Computed values

GGA-PBEsol run on Nb2FeZn3 (R-3m, No. 166) finished: volume = 14.0 Å³ per atom
r²SCAN+SOC run on Ir4Pt (I4/m, No. 87) finished: volume = 14.4 Å³ per atom
LDA run on ZrRuNiZn (F-43m, No. 216) finished: volume = 14.0 Å³ per atom
LAK run on ordered In0.5Al0.5N (P3m1, No. 156), under uniaxial strain of +0.5% in the [0001] direction finished: volume = 13.3 Å³ per atom
HSE run on silver bismuth sulfide (AgBiS2) (P-4m2, No. 115) finished: volume = 28.3 Å³ per atom [experiment: AgBiS2 (P-3m1): volume = 22.79 Å³/atom (diffraction)]
PET-OMAD-S (machine-learned potential) run on BaSc2Te4 (Cccm, No. 66) finished: volume = 37.1 Å³ per atom
SevenNet-0 (machine-learned potential) run on IrRu (C2/m, No. 12) finished: volume = 14.2 Å³ per atom
MACE-MPA-0 (machine-learned potential) run on Fe2AlGe (P4/mmm, No. 123) finished: volume = 11.6 Å³ per atom
PET-OMat-S (machine-learned potential) run on Ba2RuH6 (Fm-3m) finished: volume = 14.7 Å³ per atom
optB88-vdW run on HfReSe2Te2 (P-6m2) finished: volume = 25.7 Å³ per atom
HSE run on Rb2SrSe2O8 (R-3m, No. 166) finished: volume = 16.6 Å³ per atom
r²SCAN run on KRhF6 (R-3, No. 148), at 5 GPa finished: volume = 12.4 Å³ per atom